{"formula": "Sr4In2PN", "sg": "Amm2", "xc": "DFT (LDA)", "remark": "doubtful: it includes the strain energy of another functional's geometry", "formation energy [eV per atom]": -0.77}
{"formula": "ordered Ta0.4Nb0.6C", "sg": "Immm", "case": "uniaxial strain ε = -0.75% along [100]", "xc": "DFT-r2SCAN", "density of states within about 0.2 eV of the Fermi level [states/eV per atom]": 0.322, "energy relative to the unstrained cell [meV/atom]": 1.089, "uniaxial stress, positive in tension [GPa]": -4.018}
{"formula": "AgLaNCl", "sg": "R3m", "case": "under biaxial strain of +3% in the (0001) plane, other dimensions fixed", "xc": "SevenNet-l3i5 (machine-learned potential)", "energy relative to the unstrained cell [meV/atom]": 18.27, "mean in-plane stress, positive in tension [GPa]": 4.435}
{"formula": "TbPr4Ni2Sb", "sg": "I4/mcm", "xc": "DFT-PBE", "formation energy [eV per atom]": -0.47}
{"formula": "InGa2As3", "sg": "Cm", "xc": "DFT-PBEsol", "volume [Å³ per atom]": 24.5}
{"formula": "Ba2TiPbO6", "sg": "P4/mmm", "xc": "SevenNet-l3i5 (machine-learned potential)", "elastic constant C44 [GPa]": 73.16, "Poisson's ratio (Hill average)": 0.237, "longitudinal speed of sound in a polycrystal [km/s]": 5.619, "transverse speed of sound in a polycrystal [km/s]": 3.301, "elastic Debye temperature [K]": 443.8}
{"formula": "FePtPdNi", "sg": "P2/m", "case": "uniaxial strain ε = +1.5% along [100]", "xc": "DFT-PBEsol", "longest distance from Ni to its first shell of neighbours [Å]": 2.679, "mean transverse strain [%]": -0.429}
{"formula": "TaW2", "sg": "Fmmm", "case": "under biaxial strain of +2.4% in the (001) plane, other dimensions fixed", "xc": "EAM (force field)", "lowest optical phonon at the zone centre (negative if imaginary) [cm⁻¹]": 86.22}
{"formula": "ordered In0.5Ga0.25Al0.25N", "sg": "Pm", "case": "uniaxial strain ε = +1% along [010]", "xc": "DFT-PBEsol", "volume [Å³ per atom]": 13.2}
{"formula": "Cd3S2Te", "sg": "P3m1", "xc": "PET-OMAD-S (machine-learned potential)", "lowest optical phonon at the zone centre (negative if imaginary) [cm⁻¹]": 14.36}
{"formula": "Cr2TiS4", "sg": "C2/m", "case": "-1% uniaxial strain along [001]", "xc": "DFT-HSE06", "largest spin moment on one atom [μB]": 2.759}
{"formula": "Sr3Nb2S7", "sg": "C2/m", "case": "at p = 0.5 GPa", "xc": "DFT-PBEsol", "volume [Å³ per atom]": 22.8}
{"formula": "Zr2SnPtS8", "sg": "C2/m", "xc": "HSE06@PBE", "computed band gap [eV]": 1.32}
{"formula": "ordered MgSn0.5Ge0.5O3", "sg": "R3", "xc": "SevenNet-0 (machine-learned potential)", "volume [Å³ per atom]": 10.9}
{"formula": "Ag", "sg": "Fm-3m", "xc": "EAM (force field)", "shear modulus (Hill average) [GPa]": 29.82, "Young's modulus (Hill average) [GPa]": 81.67, "elastic constant C11 [GPa]": 124.7, "elastic constant C12 [GPa]": 93.76, "elastic constant C44 [GPa]": 46.22, "Poisson's ratio (Hill average)": 0.369, "measured": "shear modulus 30 GPa (polycrystal, annealed, commercial purity), Young's modulus 76 GPa (fcc, 293 K), C11 120 GPa (fcc, single crystal, 298 K), C12 91.5 GPa (single crystal, 293 K, ultrasonic), C44 46 GPa (fcc, single crystal), Poisson's ratio 0.37 (polycrystal, 295 K)"}
{"formula": "ordered Sn0.5Si0.5O2", "sg": "I41md", "xc": "optB88-vdW", "electron effective mass [electron masses]": 0.27}
{"formula": "KLaFeBiO6", "sg": "F-43m", "case": "using the KLaFeNbO6 cell parameters", "xc": "DFT-PBEsol", "mean distance to the nearest neighbour [Å]": 2.025, "mean distance from the Bi site to its 6 nearest neighbours [Å]": 2.040}
{"formula": "face-centered cubic Pd", "xc": "DFT-PBE", "bulk modulus [GPa]": 168, "measured": "bulk modulus 193 GPa (fcc, 298 K, from elastic constants)"}
{"formula": "HgNi3OF6", "sg": "Cmc21", "xc": "PBE+U", "lattice constant a [Å]": 7.314, "lattice constant b [Å]": 12.70, "lattice constant c [Å]": 5.685}
{"formula": "RuTaO4", "sg": "Cmmm", "xc": "DFT-PBE", "density of states within about 0.2 eV of the Fermi level [states/eV per atom]": 0.553, "spin polarisation near the Fermi level [%]": -49.51, "largest spin moment on one atom [μB]": 0.766}
{"formula": "AlAg", "sg": "C2/m", "case": "under biaxial strain of +1% in the (100) plane, other dimensions fixed", "xc": "PBE+D4", "density of states within about 0.2 eV of the Fermi level [states/eV per atom]": 0.360, "mean Fermi velocity [10⁵ m/s]": 9.532, "energy relative to the unstrained cell [meV/atom]": 2.270, "mean in-plane stress, positive in tension [GPa]": 2.038}
{"formula": "AgMgBO3", "sg": "P63/mmc", "xc": "r²SCAN+rVV10", "lowest optical phonon at the zone centre (negative if imaginary) [cm⁻¹]": -201.3}
{"formula": "YTiO3", "sg": "Pm-3m", "xc": "DFT-r2SCAN", "density of states within about 0.2 eV of the Fermi level [states/eV per atom]": 0.380}
{"formula": "ilmenite-type ZnSnO3", "xc": "PBE+D3(BJ)", "energy relative to the R32 structure [meV/atom]": -4.74}
{"formula": "RbTiSSe", "sg": "Pmm2", "xc": "DFT-PBE", "volume [Å³ per atom]": 32.3}
{"formula": "ordered Ge0.4Si0.6", "sg": "Imm2", "case": "uniaxial strain ε = +1% along [001]", "xc": "DFT-r2SCAN", "lattice constant a [Å]": 3.896, "lattice constant b [Å]": 3.898, "lattice constant c [Å]": 27.88, "density [g/cm³]": 3.601, "mean distance to the nearest neighbour [Å]": 2.388, "shortest distance from Si to its first shell of neighbours [Å]": 2.370}
{"formula": "ordered CdSe0.625Te0.375", "sg": "P3m1", "case": "ε_biax = -3% in the (0001) plane", "xc": "DFT-PBE", "remark": "doubtful: so small a gap may close between the k-points", "computed band gap [eV]": 0.06}
{"formula": "ordered Hg0.5Zn0.5Se", "sg": "P3m1", "case": "at p = 1 GPa", "xc": "SevenNet-l3i5 (machine-learned potential)", "lowest optical phonon at the zone centre (negative if imaginary) [cm⁻¹]": 32.39}
{"formula": "cubic CsPbBr3", "sg": "Pm-3m", "xc": "GW (G0W0@PBE)", "computed smallest direct gap [eV]": 2.682}
{"formula": "HfSn3O8", "sg": "Amm2", "xc": "PBE0@PBE", "computed band gap [eV]": 3.84}
{"formula": "wurtzite AlP", "sg": "P63mc", "xc": "GFN1-xTB (tight binding)", "shear modulus (Hill average) [GPa]": 37.04, "Young's modulus (Hill average) [GPa]": 94.19, "elastic constant C11 [GPa]": 122.7, "elastic constant C12 [GPa]": 48.27, "elastic constant C13 [GPa]": 33.95, "elastic constant C33 [GPa]": 140.7}
{"formula": "ZnCo2Ge", "sg": "Fm-3m", "xc": "DFT-PBE", "mean Fermi velocity [10⁵ m/s]": 2.835, "spin polarisation near the Fermi level [%]": 39.51, "largest spin moment on one atom [μB]": 0.208}